Calculated properties

Ti2Zn2NiCuAl2 [P-4m2]
functional: DFT-PBEsol
bulk modulus K: 140 GPa

SnAg5 [C2, No. 5], -2% biaxial strain in the (100) plane
functional: DFT-HSE06
calculated E_g: 0.00 eV

Li2CsSeCl [I4mm, No. 107]
functional: PET-OMAD-S (machine-learned potential)
remark: without LO-TO splitting
ω_max(Γ): 408 1/cm

Si [Ia-3], +1.2% uniaxial strain along [111]
functional: DFT-r2SCAN
V/N: 18.5 A^3/atom
expt.: unstrained Si (Ia-3): volume 18.26 Å³/atom (diffraction)

Zn2PdHf [P4/mmm, No. 123]
functional: DFT-PBEsol
formation energy from the elements: -0.31 eV atom⁻¹

ScGe2SbSe2S3 [Cm, No. 8]
functional: optPBE-vdW
remark: doubtful: the cell and its end members may not have kept one structure
ΔH_mix relative to ScGe2SbSe5 (Cm) and ScGe2SbS5 (Cm): 5.247 meV per atom

Ti2ZrScAs2 [I4mm, No. 107]
functional: DFT-HSE06
remark: without LO-TO splitting
ω_max(Γ): 356 1/cm

SnTl2ZnAs4 [I-42m, No. 121], on the lattice of ZnIn2SnAs4
functional: DFT-r2SCAN
lowest Γ-point phonon frequency excluding acoustic modes (imaginary reported as negative): 38.47 1/cm